Calculated properties

- Ga$_2$AlN$_3$ (space group #20), neutral gallium on the aluminum site, 48-atom cell: evGW@r2SCAN theoretical maximum gap around the Fermi energy 4.170 eV, theoretical gap between the highest occupied and lowest unoccupied levels 4.170 eV; vs expt.: Ga2AlN3 (alloy, P63mc): band gap 4.09 eV (film, photoluminescence peak)
- FrLiMgTe2 (space group I-4m2), neutral Mg vacancy, 25-atom cell: r2SCAN M$_{tot}$ per cell 2 Bohr magnetons, max. atomic spin moment m$_s$ 0.263 Bohr magnetons
- MgTiCu$_4$In$_2$ (space group #123), neutral copper-site vacancy, 32-atom cell: HSE06 electronic DOS in a window of about ±0.4 eV centered on the Fermi energy 0.297 states/eV per atom
- La$_4$GaSn$_3$ (space group #25), lead-for-tin substitution (site 2 of 3), 1 in 12: r2SCAN substitution energy 0.29 eV
- Li2AgAsS4 (space group I-42m), (100) surface, 5.5 Å film: GAM (remark: doubtful: it includes the strain energy of another functional's geometry) surface energy σ 0.40 J/m2
- Ba$_2$WO$_5$ (space group #62), cobalt-for-tungsten substitution, 1 in 4: DSH (remark: doubtful) theoretical maximum gap around the Fermi energy 2.477 eV; vs expt.: undoped Ba2WO5 (Pnma): band gap 3.9 eV (powder, UV-vis diffuse reflectance)
- CdMg4O5 (space group I-4): PBEsol CBM effective mass 0.31 m_e
- Pt$_2$NiZn (100) surface (space group #139), 9.7 Å film: r2SCAN net magnetic moment μ 0.32 μ_B/atom
- ScRh3Si7 (space group R-3c), Ga substituting for Si (9-fold site), 1 in 28: vdW-DF3-opt1 electronic DOS in a window of about ±0.4 eV centered on the Fermi energy 0.124 states/eV per atom
- CaLaCuGa (space group #216): r2SCAN cell parameter a 7.323 Å, D$_{calc}$ 5.282 g/cm3, average distance from each atom to its closest neighbor 3.171 Å, minimum atomic pair distance r$_{min}$ 3.171 Å
- Fe2Ge (space group I4/mmm), (001) surface, 11.6 Å film: HISS net magnetic moment μ 1.97 μ_B/atom
- HgAlSCl (11$\bar{2}$0) surface (space group #156), 3.6 Å film: r2SCAN+D3(BJ)-ATM electron affinity 2.65 eV
- Mg2Zn3Ga4 (space group Fmmm), Cd substituting for Ga, 1 in 16: PBEsol electronic DOS in a window of about ±0.4 eV centered on the Fermi energy 0.335 states/eV per atom
- Sc$_8$PdCu$_2$ (space group #12): PBEsol (remark: without LO-TO splitting) highest Γ-point phonon frequency 269 cm^-1
- Ni$_3$CuSn$_3$ (space group #8): r2SCAN formation energy per atom -0.05 eV/atom
- RbKBa$_4$Bi$_2$O$_{10}$ (space group #12): MACE-MPA-0 (machine-learned potential) mean atomic volume 20.0 Å^3/atom
- Y$_5$AgIn$_4$ (space group #123), cadmium-for-indium substitution (14-fold site), 1 in 16: PET-OMAD-S (machine-learned potential) substitution energy 0.35 eV
- Nb2MoCo (space group Fm-3m), (110) surface, 6.6 Å film: PBEsol average distance from each atom to its closest neighbor 2.621 Å, slab thickness d between the centres of the outermost atoms 4.365 Å, minimum atomic pair distance r$_{min}$ 2.534 Å
- Co$_2$PdSi$_2$ (space group #127): PET-OMat-S (machine-learned potential) softest optical mode frequency at q = 0 (negative if unstable) 40.84 cm^-1
- ordered PbSe$_{0.4}$Te$_{0.6}$ (100) surface (space group #139), 8.9 Å film: HSE12 electron affinity 3.64 eV
- USiS (space group P4/nmm), (100) surface, 7.4 Å film: LDA (remark: doubtful: it includes the strain energy of another functional's geometry) surface energy σ 1.77 J/m2
- La$_{14}$YAl (space group #123): mBEEF electronic DOS in a window of about ±0.4 eV centered on the Fermi energy 1.483 states/eV per atom
- LiCaSb (space group Pnma), (001) surface, 12.3 Å film: r2SCAN electron affinity 1.67 eV
- MgCd$_3$Sc$_6$Ag$_2$ (space group #107): MACE-MPA-0 (machine-learned potential) VRH shear modulus G 31.34 GPa, modulus of elasticity (Hill average) 80.60 GPa, maximum phonon frequency at Γ (simulation cell) 228.7 cm^-1, formation energy referenced to the P4/mmm phases of Mg$_2$Sc$_3$Ag and Cd$_2$Sc$_3$Ag -2.414 meV/atom, Poisson's ratio (Voigt–Reuss–Hill average) 0.286, polycrystalline longitudinal sound velocity 4.402 km s⁻¹